Computed values

| formula | symmetry | case | functional | volume [Å³/atom] | experiment |
|---|---|---|---|---|---|
| Na7Bi2Nb5O21 | R-3 | - | r2SCAN meta-GGA | 13.2 | - |
| Li₈Na₂O₅ | C2/m | - | r2SCAN meta-GGA | 9.4 | - |
| C₅N₄Np₄Zr₅ | I4/mmm | - | r2SCAN meta-GGA | 13.9 | - |
| Ru₆Sb₃Ti₅ | R3m | - | r2SCAN meta-GGA | 16.6 | - |
| AsCa₄Li₄Sb₃ | Pm | - | r²SCAN+rVV10 | 23.3 | - |
| Bi₄Na₃Te₈ | P-3m1 | - | r²SCAN+rVV10 | 32.7 | - |
| CaIn₂N₄Sn | Pmn2₁ | - | r²SCAN+rVV10 | 15.9 | - |
| As₂GaLi₂NaSr₂Te₂ | P2₁/c | - | r²SCAN+rVV10 | 26.6 | - |
| MoRu2 | P63/mmc | - | r2SCAN meta-GGA | 14.2 | - |
| CsSc21Te32 | C2/m | - | r²SCAN+rVV10 | 34.4 | - |
| HfN | P6₃/mmc | - | DFT (PBEsol) | 11.4 | HfN (Fm-3m): volume 11.53 Å³/atom (diffraction) |
| BaGe₂RhRu | I-4m2 | - | r2SCAN meta-GGA | 21.1 | - |
| Co₄MnSn | F-43m | - | r2SCAN meta-GGA | 13.2 | - |
| HgO | P3121 | - | HSE06 hybrid DFT | 18.1 | HgO (Imm2): volume 16.13 Å³/atom (diffraction) |
| B₄C₃₂Rb₃ | P2/m | spin-restricted | r2SCAN meta-GGA | 14.6 | - |
| Cu₃O₁₂V₄Y | Im-3 | - | r2SCAN meta-GGA | 9.7 | - |
| AgC₂Hf₄S₄ | P2/m | - | r2SCAN meta-GGA | 17.5 | - |
| SSe₃V₃ | P2₁/m | - | r2SCAN meta-GGA | 20.8 | - |
| Au₂Cd₂O₇ | Fd-3m | - | r²SCANh | 12.0 | - |
| Si₃W | Cmcm | - | r2SCAN meta-GGA | 14.1 | - |
| Zn8FeGa3O9N3 | P1 | - | r2SCAN meta-GGA | 11.8 | - |
| GeO₆Si₂ | C2 | - | r²SCAN+rVV10 | 12.6 | - |
| Al₂Ca₂S₅ | C2/c | - | HSE06 hybrid DFT | 22.9 | - |
| Cl₁₂H₁₂N₃RbSn₄ | P1 | - | r2SCAN meta-GGA | 21.4 | - |
| N₃Sc₂Ti | P4/nmm | - | r2SCAN meta-GGA | 10.7 | - |
| Ba₃O₉Sc₄ | R-3m | - | r²SCAN+rVV10 | 14.3 | - |
| C₁₄Cs₂Te₃ | P-1 | - | r²SCAN+rVV10 | 19.9 | - |
| S₃Se₂SnSr₄ | Imm2 | - | r2SCAN meta-GGA | 28.6 | - |
| InNa₂ScSe₄ | P2/m | - | r2SCAN meta-GGA | 23.6 | - |
| Na₄P₂Se₆ | P-1 | - | r²SCAN+rVV10 | 26.0 | - |
| Mg₃O₈Sb₂ | I-42d | - | r2SCAN meta-GGA | 12.3 | - |
| K₃Nb₆O₁₆ | C2/m | - | r2SCAN meta-GGA | 15.0 | - |